First-principles data

orthorhombic Ga2InZnBa (Imm2) by PET-OMAD-S (machine-learned potential) => E_form -0.39 eV per atom
Sc2PtCu2 (I4/mmm) by HISS => volume 16.2 Å³/atom
trigonal ZrP2O6F2 (P-3m1) by HSE06+D3(BJ) => E_form -2.93 eV per atom
tetragonal nickel tantalate (P42/mnm) by mBJ => largest on-site spin moment 1.807 Bohr magnetons [lab value: ordered moment 1.6 μB (for Ni, 1.5 K, neutron powder diffraction)]
tetragonal PdIr (I41/amd) by r2SCAN => electronic DOS in a window of about ±0.2 eV centered on the Fermi energy 1.063 states/eV per atom, Fermi-surface average of vF 4.119 10⁵ m/s, Hill shear modulus 123.0 GPa, E_VRH 322.2 GPa, elastic constant C11 402.8 GPa, elastic constant C12 221.4 GPa
rhombohedral MoTa7 (R-3m) by SevenNet-l3i5 (machine-learned potential) => volume 18.0 Å³/atom
rhombohedral NiRuF6 (R-3) by MACE-MPA-0 (machine-learned potential) => volume 13.0 Å³/atom
hexagonal Fe6MnGe6 (P6/mmm), uniaxially strained by -2% along [11-20] by r2SCAN => lattice constant a 5.010 Å, lattice constant c 8.128 Å, calculated density 7.867 g/cm^3, average nearest-neighbor distance 2.508 Å, smallest first-neighbour distance of manganese 2.753 Å, maximum first-shell bond length around manganese 3.217 Å